Comparing methods with experiment: volume

NH4Br (P4/nmm). Calculations give 12.73 Å³/atom with DFT-PBE. Experiment gives 11.70 Å³/atom (diffraction).

cervantite (SbO2). Calculations give 13.04 Å³/atom with DFT-PBEsol, 12.87 Å³/atom with r²SCAN+D3, 13.05 Å³/atom with vdW-DF-cx, 14.25 Å³/atom with BLYP, 13.01 Å³/atom with PBE0, 12.65 Å³/atom with HSEsol, 12.62 Å³/atom with DFT (LDA) and 13.66 Å³/atom with DFT-PBE. Experiment gives 12.90 Å³/atom (diffraction).

Na3Ca3GaP4 (P63mc). Calculations give 23.12 Å³/atom with DFT-r2SCAN. Measurements give 23.31 Å³/atom (200 K, diffraction).

C4H3CuI2N2 (P212121). Calculations give 15.97 Å³/atom with r²SCAN+rVV10. Measurements give 16.93 Å³/atom (293 K, diffraction).

PbFe3(PO4)(SO4)(OH)6 (R3m). Calculations give 9.97 Å³/atom with r²SCAN+U. In the lab it is 9.90 Å³/atom (diffraction).

larsenite (PbZnSiO4). Calculations give 14.14 Å³/atom with DFT-r2SCAN. Experiment gives 14.13 Å³/atom (diffraction).

K2MoO2(P2O7) (C2/c). Calculations give 15.09 Å³/atom with DFT-r2SCAN. In the lab it is 15.22 Å³/atom (293 K, diffraction).

hexagonal BaAl2O4 (P63). Calculations give 14.86 Å³/atom with DFT-r2SCAN, 14.86 Å³/atom with DFT-HSE06, 14.78 Å³/atom with r²SCANh and 14.71 Å³/atom with r²SCAN+rVV10. Experiment gives 14.95 Å³/atom (diffraction).

C6H4N2O7 (P21). Calculations give 9.22 Å³/atom with r²SCAN+rVV10. Measurements give 9.60 Å³/atom (153 K, diffraction).

U5Ge3 (P63/mcm). Calculations give 21.6 Å³/atom with DFT-PBE. In the lab it is 23.05 Å³/atom (diffraction).

cerussite (PbCO3) (Pnma). Calculations give 13.98 Å³/atom with LAK, 13.32 Å³/atom with WC, 13.3 Å³/atom with DFT-PBEsol, 14.36 Å³/atom with MACE-MPA-0 (machine-learned potential), 13.41 Å³/atom with MS2, 14.83 Å³/atom with revPBE, 13.49 Å³/atom with DFT-r2SCAN and 13.62 Å³/atom with AM05. In the lab it is 13.54 Å³/atom (diffraction).

CH5BN2S (Pnma). Calculations give 10.42 Å³/atom with r²SCAN+rVV10. Experiment gives 11.22 Å³/atom (diffraction).

C2H10ClN2O2P (P21). Calculations give 8.54 Å³/atom with r²SCAN+rVV10. Measurements give 8.80 Å³/atom (150 K, diffraction).

Ce2NiGa12 (P4/nbm). Calculations give 18.57 Å³/atom with DFT-r2SCAN. Measurements give 18.83 Å³/atom (298 K, diffraction).

Tutton's salt Rb2Cr(SO4)2·6H2O. Calculations give 11.27 Å³/atom with r²SCAN+U. In the lab it is 11.29 Å³/atom (293 K, diffraction) and 11.11 Å³/atom (100 K, diffraction).

GdPd3B (Pm-3m). Calculations give 16.01 Å³/atom with DFT-r2SCAN, 15.24 Å³/atom with LDA+U, 16.03 Å³/atom with DFT-HSE06, 16.25 Å³/atom with MACE-MPA-0 (machine-learned potential), 16.34 Å³/atom with PET-OMat-S (machine-learned potential), 15.98 Å³/atom with HISS and 15.63 Å³/atom with DFT-PBEsol. In the lab it is 14.25 Å³/atom (diffraction).